PBEsol run on Co2Fe2MnNi7 [P2/m, #10] finished: formation energy = -0.06 eV/atom
PBE run on O5Ta2 [Cmmm, #65] finished: formation energy = -2.84 eV/atom [experiment: O5Ta2 (phase not stated): formation enthalpy -3.1 eV/atom (298 K)]
PBE run on CdMg2O3 [Cm, #8] finished: formation energy = -2.09 eV/atom
PET-OMat-S (machine-learned potential) run on ordered HgS0.6Se0.4 [R3m, #160] finished: formation energy = -0.15 eV/atom
PBEsol run on chalcopyrite CdGeP2 finished: formation energy = -0.09 eV/atom [experiment: formation enthalpy -97.2 kJ/mol, or -0.252 eV/atom]
r2SCAN run on CrB-type CaSi [Cmcm] (remark: doubtful: it includes the strain energy of another functional's geometry) finished: formation energy = -0.59 eV/atom [experiment: formation enthalpy -99.2 kJ/mol (give or take 0.023, at 298 K, from vapour pressures by Knudsen effusion)]
PBE run on ordered Mg0.5Cd0.5Te [R3m, #160] finished: formation energy = -0.67 eV/atom
WC run on CoNiPt [P3m1, #156] (remark: doubtful: it includes the strain energy of another functional's geometry) finished: formation energy = 0.02 eV/atom
LDA run on Mo3SSe3Te4W [Pm, #6] (remark: doubtful: it includes the strain energy of another functional's geometry) finished: formation energy = -0.50 eV/atom
LDA run on Hg4SeTe3 [Pmm2] (remark: doubtful: it includes the strain energy of another functional's geometry) finished: formation energy = -0.17 eV/atom
r2SCAN run on C5MoTa3W [Imm2, #44] finished: formation energy = -0.38 eV/atom
PBEsol run on BaO12Sn4Sr3 [Im-3m, #229] finished: formation energy = -2.31 eV/atom
PET-OMat-S+D3(BJ) (machine-learned potential) run on ordered InSe0.5S0.5 [P63mc, #186] finished: formation energy = -0.54 eV/atom
PBEsol run on MnZn [Pm-3m, #221] finished: formation energy = 0.10 eV/atom
PBEsol run on ordered W0.5Mo0.5Si2 [I41/amd, #141] finished: formation energy = -0.52 eV/atom
PBE run on HfPdSi [Pnma, #62] finished: formation energy = -0.94 eV/atom
PBE+D3(BJ) run on α-Si3N4 [P31c] (remark: doubtful: it includes the strain energy of another functional's geometry) finished: formation energy = -1.12 eV/atom [experiment: formation enthalpy -828.7 kJ/mol (powder, 298.15 K, fluorine combustion calorimetry)]
PBE run on PdPtTe2 [P21/m, #11] (remark: doubtful: it includes the strain energy of another functional's geometry) finished: formation energy = -0.30 eV/atom
PET-OMat-S (machine-learned potential) run on Fe2Mn [Cmmm, #65] finished: formation energy = 0.05 eV/atom
PBEsol run on HgNa2Sn [F-43m, #216] finished: formation energy = -0.24 eV/atom
LAK run on Bi2MnTe4 [R-3m, #166] (remark: doubtful: it includes the strain energy of another functional's geometry) finished: formation energy = -0.19 eV/atom
PW91 run on chalcopyrite AgGaTe2 finished: formation energy = -0.25 eV/atom [experiment: formation enthalpy -140.2 kJ/mol, or -0.3633 eV/atom]
TPSS run on Al7AsSb6 [R3m] (remark: doubtful: it includes the strain energy of another functional's geometry) finished: formation energy = -0.16 eV/atom
PBE run on MoS4Se2W2 [Cm, #8] (remark: doubtful: it includes the strain energy of another functional's geometry) finished: formation energy = -0.77 eV/atom